Computed values

Cs₂LiScF₆:Cr³⁺ under a pressure of 8 GPa by VASP and PySCF (embedded CASSCF) -> ²E energy above the ground state 2.439 eV, Stokes shift energy of the ⁴T_2 level 0.346 eV, Eem 1.473 eV
ZrTa4B10 (P6/mmm) by r2SCAN -> mass density 10.96 g/cm^3, ΔE vs. competing phases 45 meV/atom, cohesive energy per atom 7.39 eV atom⁻¹, N(EF) 0.26 per eV per atom
Ag1 K1 S4 Y2 (No. 160) by r2SCAN -> formation energy from the elements -1.87 eV atom⁻¹
Al6 Tb1 Th2 (No. 12) by r2SCAN (remark: 4f moments left out) -> net magnetic moment μ 0.00 μB/atom
RhSbS (Pmn21) by r2SCAN+rVV10 -> net magnetic moment μ 0.00 μB/atom
Li2 Os2 Rh3 Ti4 (No. 139) by r2SCAN+rVV10 -> net magnetic moment μ 0.00 μB/atom
I1 Te1 Zr1 (No. 59) by r2SCAN+rVV10 -> mass density 6.05 g/cm^3, cohesive energy per atom 4.38 eV atom⁻¹, N(EF) 0.456 per eV per atom
Ba1 La1 Rh2 Si2 (001) (No. 51) by r2SCAN+rVV10 -> specific surface energy 0.38 J m⁻²
AlIn₃As₄ with +2% applied strain by PBEsol -> energy of formation from the binary constituents 7.7 meV/atom
MgInAlO4 (P2/m) by r2SCAN+rVV10 -> volume 11.0 Å^3/atom
mercury(I) sulfate (No. 13) by HSE06+D3 -> volume 16.8 Å^3/atom; vs experiment: volume = 16.61 Å³/atom (diffraction)
LiTi2S4 (P-3m1) by vdW-DF-cx -> formation energy from the elements -1.49 eV atom⁻¹
copper thiophosphate (No. 121) by an optimally tuned hybrid with spin-orbit coupling -> computed band-gap energy 1.63 eV
Li2Si2O5 (Ccc2) by DD-r2SCANH -> computed band-gap energy 9.69 eV
HoPd2Si2 (I4/mmm) by r2SCAN -> volume 16.8 Å^3/atom; vs experiment: volume = 17.34 Å³/atom (diffraction)
Ga4 Gd1 Ni1 (No. 63) by r2SCAN -> volume 17.0 Å^3/atom
InOI (Pmmn), (001) surface by r2SCAN+rVV10 -> specific surface energy 0.13 J m⁻²
D019 ZrNi3 (P63/mmc), (10-11) surface, no spin by r2SCAN -> specific surface energy 2.54 J m⁻²
GaAs with 1.5×10¹⁴ cm⁻³ Hg at +0.6% strain by VASP (r2SCAN) -> dopant ionisation energy 31.2 meV, root mean square (RMS) radius 3.11 nm, freezeout temperature 52.8 K
Er₄Cu(PO₃)(C₂O₄)₂(HPO₃)₃·8H₂O (No. 1) by r2SCAN (remark: 4f levels left out) -> computed band-gap energy 1.35 eV
Mg2 Rh1 (No. 139) by r2SCAN -> volume 16.8 Å^3/atom
Si: silicon with 1 B and 3 N added, and 3 Si removed, structure c9d22d by our DFT code (PBEsol) -> energy relative to the starting structure -0.71 eV
Ba3 O5 Ti1 (No. 186) by r2SCAN -> mass density 5.04 g/cm^3, ΔE vs. competing phases 14 meV/atom, cohesive energy per atom 5.94 eV atom⁻¹
Ru1 Sb2 U1 (No. 129) by r2SCAN -> net magnetic moment μ 0.00 μB/atom